First-principles data

Calculations on alpha-copper indium selenide with SevenNet-l3i5 (machine-learned potential) (remark: without LO-TO splitting) yield a maximum zone-center phonon frequency (no LO-TO splitting) of 203 1/cm. In experiments on it, the highest zone-centre phonon is 212 cm⁻¹ (unpolarised far-infrared reflectivity).

Calculations on AlCu2Ti3 in Pmmn (+2.4% uniaxial strain along [010]) with DFT-LDA yield a V/N of 14.2 Å³ per atom.

Calculations on zinc telluride (ZnTe) in F-43m (+0.5% biaxial strain in the (001) plane) with r²SCAN+D3(BJ) yield a strain-induced change in total energy of 0.188 meV atom⁻¹ and a mean biaxial stress (tension positive) of 0.353 GPa.

With GW (G0W0@PBE), we obtain for Ba2O6SnTi in P4/mmm a theoretical band gap of 2.94 eV.

With MACE-MPA-0 (machine-learned potential), we obtain for As2Ni4Ti in P42/mnm (+1.5% uniaxial strain along [110]) a strain-induced change in total energy of 1.299 meV atom⁻¹ and a uniaxial stress σ (positive in tension) of 2.079 GPa.

Calculations on sodium tetrachloroindate (NaInCl4) in R-3m (at 3 GPa) with PBE+D3(BJ) yield a V/N of 22.3 Å³ per atom.

With GW (G0W0@PBE), we obtain for tin(IV) oxide (SnO2) in Fd-3m a theoretical band gap of 3.90 eV. As measured, SnO2 (tetragonal) has a band gap of 3.6 eV (bulk value).

Calculations on a sheet of MgCl2 with WC yield an electron affinity (EA) of 1.74 eV.

Calculations on C3Si2Ti in P3m1 with rVV10 yield a formation energy from the elements of 0.37 eV atom⁻¹.

Calculations on vacancy-ordered double perovskite rubidium hexachlorostannate(IV) with DFT (PBEsol) yield a theoretical minimum direct band gap of 2.449 eV. In experiments on Rb2SnCl6 (Fm-3m), the optical gap is 4.42 eV (powder, diffuse reflectance).

Calculations on CuNaO in I4/mmm (+2% biaxial strain in the (001) plane) with DFT (PBEsol) yield a strain along the (001) plane normal of -1.043 %.

Calculations on ordered Mg0.5Zn0.5O in P3m1 (+3% biaxial strain in the (0001) plane, other dimensions held) with DFT (PBE) yield a strain-induced change in total energy of 18.33 meV atom⁻¹ and a mean biaxial stress (tension positive) of 7.672 GPa.

Calculations on beta-trisilicon tetranitride in P63/m (started as P63/m) with LAK yield a V/N of 10.4 Å³ per atom. As measured, it has a volume of 10.39 Å³/atom (150 K, diffraction).

Calculations on Bi3Nb2Ta in Cm with PET-OMat-S+D3(BJ) (machine-learned potential) yield a V/N of 22.5 Å³ per atom.

Calculations on ordered Hf0.4Zr0.6C in R-3m (-1% uniaxial strain along [1-100]) with DFT (PBEsol) yield a V/N of 12.5 Å³ per atom.

With DFT (PBEsol), we obtain for Ag4AuNiSn2 in P-4m2 (on the lattice of Ag4CuNiSn2) a mean distance to the closest neighbouring atom of 2.774 Å and a mean bond length between the Au site and its 12 nearest neighbours of 2.816 Å.

Calculations on B2N3Sb in P3m1 with rev-vdW-DF2 yield a density of 4.617 g/cm³, a mean distance to the closest neighbouring atom of 1.769 Å, a cell length a of 2.736 Å, a cell parameter along the c axis of 20.57 Å and a mean radius of the first coordination shell around the antimony site of 2.201 Å.

Calculations on pyrochlore scandium pyrosilicate (at 6 GPa) with DFT (PBEsol) yield a V/N of 8.9 Å³ per atom. In experiments on Sc2Si2O7 (C2/m) at ambient pressure, the volume is 11.47 Å³/atom (diffraction).

With r²SCAN+rVV10, we obtain for β-chromium heminitride (+1.5% biaxial strain in the (0001) plane, other dimensions held) a near-Fermi-level density of states (DOS, window half-width ≈ 0.2 eV) of 0.980 states/eV per atom.

Calculations on AlSe3V in R32 with LAK (remark: doubtful: it includes the strain energy of another functional's geometry) yield a formation energy from the elements of -0.80 eV atom⁻¹.

Calculations on C6GeSi5 in Cm with GFN1-xTB (tight binding) yield a V/N of 11.4 Å³ per atom.

With MACE-MPA-0 (machine-learned potential), we obtain for MgGeAs2 in I-42d a B_0 of 56 GPa.

Calculations on ordered Ba0.5Sr0.5O in P4/mmm (at 12 GPa) with AM05 yield a V/N of 17.1 Å³ per atom.

With DFT-LDA, we obtain for ordered CdSe0.75Te0.25 in P3m1 (+2.4% biaxial strain in the (0001) plane, other dimensions held) a strain-induced change in total energy of 12.46 meV atom⁻¹ and a mean biaxial stress (tension positive) of 2.722 GPa.

Calculations on WZ aluminium arsenide with HSE06@PBE yield a theoretical minimum direct band gap of 2.411 eV. As measured, AlAs (F-43m) has a smallest direct gap of 3.1 eV.

With HSEsol, we obtain for a nanosheet of Sc2SeTe2 a theoretical minimum direct band gap of 1.935 eV.

With r2SCAN meta-GGA, we obtain for AsOSbZn in P4/nmm (at 12 GPa) a V/N of 15.2 Å³ per atom.

Calculations on Cd3MnTe4 in Pmm2 (+3% biaxial strain in the (001) plane) with r2SCAN meta-GGA yield a hole conductivity effective mass (directional harmonic mean) of 0.302 m₀, a maximum local spin moment of 4.417 μB, a strain-induced change in total energy of 7.071 meV atom⁻¹ and a mean biaxial stress (tension positive) of 1.082 GPa.

With DFT (PBE), we obtain for CdZn3S2Se2 in P3m1 (-3.6% biaxial strain in the (0001) plane) an electron effective mass of 0.11 m₀.

With rev-vdW-DF2, we obtain for SnWS2Se2 in P-6m2 (remark: without LO-TO splitting) a maximum zone-center phonon frequency (no LO-TO splitting) of 403 1/cm.

Calculations on ordered Ta0.4Nb0.6As in C2/m (at 3 GPa) with PET-MAD-S 1.6 (machine-learned potential) yield a V/N of 18.4 Å³ per atom.

Calculations on Ge3Ni3PdSi in Pm with PET-OMat-S (machine-learned potential) yield a G_H of 50.97 GPa and an isotropic Young's modulus in the Voigt–Reuss–Hill (VRH) scheme of 135.7 GPa.